MgCu2Ag (space group Pmmn) was studied in GGA-PBEsol, where its volume equals 14.2 Å³ per atom. Within GGA-PBE, La3ThPO5 (space group P3m1) is found to have a volume of 18.2 Å³ per atom. bixbyite In2O3 was studied in r²SCAN, where its density equals 7.04 g/cm³, its energy above competing phases equals -519 meV/atom and its cohesive energy equals 4.51 eV/atom. Measurements on it find a density of 7.117 g/cm³ (cubic) and a cohesive energy of 4.46 eV per atom (heats of formation). ZnSiF6 (space group R-3) was studied in HSE06+D3, where its computed least direct gap equals 8.75 eV, its density equals 3.87 g/cm³ and its energy above competing phases equals -30 meV/atom. cubic V3Si was studied in r²SCAN, where its volume equals 12.8 Å³ per atom. Experiment gives it a volume of 13.03 Å³/atom (diffraction). Be4P6N12S (space group P1) was studied in r²SCAN, where its density equals 2.84 g/cm³, its energy above competing phases equals 99 meV/atom and its cohesive energy equals 4.96 eV/atom. threefold vacancy beside Nb and Si in HfO2 at Δμ(O) = −3.4 eV was studied in HSE06 (remark: Fermi level 2 eV below the conduction edge), where its formation energy equals 4.30 eV. NbAs2(1 0 -1) surface (space group C2/m) was studied in r²SCAN, where its work function equals 5.11 eV. diamond NV⁻ (3 cap Si atoms, strain ε = (+0.3, +0.3, 0)%) was studied in VASP (HSE06), where its zero-field splitting D equals 2878 MHz, its rhombic splitting E equals 1.16 MHz, its contact coupling a of ¹³C at C1 equals 101 MHz and its dipolar coupling b of ¹³C at C1 equals 28.2 MHz. Within r²SCAN, NiPtGa (space group C2/m) is found to have a volume of 13.2 Å³ per atom. NdAg2Si2 (space group I4/mmm) was studied in r²SCAN, where its density equals 7.23 g/cm³, its energy above competing phases equals -26 meV/atom and its states at Fermi level equals 0.21 per eV per atom. BaSi(1 0 1) surface (space group Pnma) was studied in GGA-PBE, where its work function equals 1.80 eV.